First-principles data

crystal & space group & case & method & remark & result & measured \\
\hline
γ-copper(I) iodide & - & - & GGA-PBE & - & electronic permittivity 6.37 & electronic permittivity 4.84 \\
cubic barium iridate & Pm-3m, No. 221 & - & rev-vdW-DF2 & - & lattice constant a 4.035 Å & a = 4.101 Å (diffraction) \\
chalcopyrite silver indium selenide & I-42d, No. 122 & - & revTPSS & - & volume 28 Å³ per atom & volume 27.00 Å³/atom (diffraction) \\
tetragonal LaAu2Ge2 (lanthanum gold germanide) & I4/mmm, No. 139 & - & HSEsol & - & formation energy -0.7 eV per atom & - \\
monoclinic Li3NiCoMnO6 & C2, No. 5 & - & vdW-DF3-opt2 & - & volume 8 Å³ per atom & - \\
orthorhombic Eu3In2P4 (europium indium phosphide) & Pnnm, No. 58 & - & GGA-PBE & - & spin moment of Eu 6.75 μB & - \\
NdScO3 & Pnma & - & BEEF-vdW & - & bulk modulus 154 GPa & - \\
PbF2 & Fm-3m & - & revPBE & - & formation energy -2.3 eV per atom & formation enthalpy -675.99 kJ/mol, or -2.3354 eV/atom (β, 298.15 K) \\
tetragonal gadolinium cuprate & I4/mmm, No. 139 & - & LDA & - & volume 12 Å³ per atom & volume 12.75 Å³/atom (diffraction) \\
tetragonal zinc arsenide & P42/nmc, No. 137 & - & BEEF-vdW, with its ensemble's spread & - & formation energy -0.1 eV per atom & formation enthalpy -136 kJ/mol \\
zircon-type dysprosium vanadate & - & - & optB88-vdW & 4f levels left out & calculated least direct gap 2.88 eV & band gap 3.65 eV (powder, diffuse reflectance) \\
Ca4Al6WO16 & I-43m & - & rVV10 & - & lattice constant a 9.432 Å & a = 9.29 Å (diffraction) \\
perovskite potassium copper fluoride & I4/mcm, No. 140 & - & BLYP & the highest of several in any direction & LO phonon at Γ 475 cm⁻¹ & - \\
calcite-type cobalt carbonate & - & - & B3LYP & - & lattice constant a 4.695 Å; lattice constant c 15.166 Å & a = 4.659, c = 14.957 Å (G0_1) \\
monoclinic ZrO2 & P21/c & - & GGA-PBEsol & - & isotropic shear modulus 90.9 GPa; isotropic Young's modulus 234 GPa; isotropic Poisson's ratio 0.287; elastic constant C11 305 GPa; elastic constant C12 169 GPa; elastic constant C13 88.9 GPa & shear modulus 96.3 GPa (monoclinic, polycrystal, 298 K), Young's modulus 240 GPa (monoclinic, ceramic), Poisson's ratio 0.3 (monoclinic, ceramic) \\
A15 niobium-tin & - & - & vdW-DF2 & - & formation energy 0.0 eV per atom & NbSn0.3333 (alloy, Pm-3n): formation enthalpy -0.1678 eV/atom (298 K, Knudsen effusion mass spectrometry at high temperature) \\
ThMn12-type titanium beryllide & - & - & LAK & - & formation energy -0.1 eV per atom & - \\
beta-nickel(II) sulfide & - & - & r²SCAN & - & volume 14 Å³ per atom & volume 13.96 Å³/atom (diffraction) \\
CsLu7Se11 & Cmce & - & BLYP & - & calculated band gap 1.8 eV & - \\
orthorhombic yttrium barium copper oxide & Pmmm, No. 47 & - & GGA-PBEsol & - & formation energy -1.9 eV per atom & formation enthalpy -2660 kJ/mol (solution calorimetry) \\
monoclinic TlAsSe2 & P21/c, No. 14 & - & B3LYP & it relaxed far from the starting structure & calculated least direct gap 2.39 eV & - \\
zincblende aluminum phosphide & F-43m, No. 216 & on the r2SCAN structure & GGA-PBEsol & on the structure from r²SCAN & electronic permittivity 8.31 & electronic permittivity 7.5 (zinc-blende) \\
indium phosphide & - & - & optB88-vdW & - & bulk modulus 60 GPa & bulk modulus 71 GPa (from measured elastic constants) \\
2H-tin disulfide & P-3m1, No. 164 & - & B3LYP & it relaxed far from the starting structure & highest phonon at Γ with LO-TO splitting 345 cm⁻¹ & - \\
hcp Gd & P63/mmc & - & r2SCANh & - & volume 34 Å³ per atom & volume 33.10 Å³/atom (diffraction) \\
rocksalt europium telluride & - & - & r2SCAN+D3 & the same as its TO mode, since it is a metal in this method & LO phonon at Γ 115 cm⁻¹ & EuTe (phase not stated): zone-centre LO phonon 145 cm⁻¹ (1.8 K, resonant Raman scattering) \\
orthorhombic Ba3Gd2P4S16 & Pbcn, No. 60 & - & r2SCANh & - & calculated band gap 3.4 eV & - \\
AgPd(IO3)3 & P-1 & on the r2SCAN structure & G0W0 and the Bethe-Salpeter equation, for the lowest exciton, which may be dark or indirect & - & calculated optical gap 2.22 eV & - \\
aluminum arsenide & - & - & SCAN & - & elastic constant C33 117 GPa; elastic constant C44 58.2 GPa; elastic constant C66 58.2 GPa & C44 57 GPa (zincblende, 298 K) \\
tetragonal lanthanum copper oxysulfide & P4/nmm, No. 129 & - & r²SCAN & - & lattice constant a 3.977 Å; lattice constant c 8.524 Å & a = 3.999, c = 8.53 Å (X-ray diffraction) \\
monoclinic bismuth oxide & - & - & revTPSS & - & lattice constant a 5.894 Å; lattice constant b 8.101 Å; lattice constant c 7.453 Å; cell angle β 112.41 degrees & a = 5.849, b = 8.166, c = 7.51 Å (monoclinic alpha, P21/c setting, on the paper's own axes) \\
monoclinic Ba(IO3)2·H2O & C2/c, No. 15 & - & revTPSS & - & calculated least direct gap 3.90 eV & - \\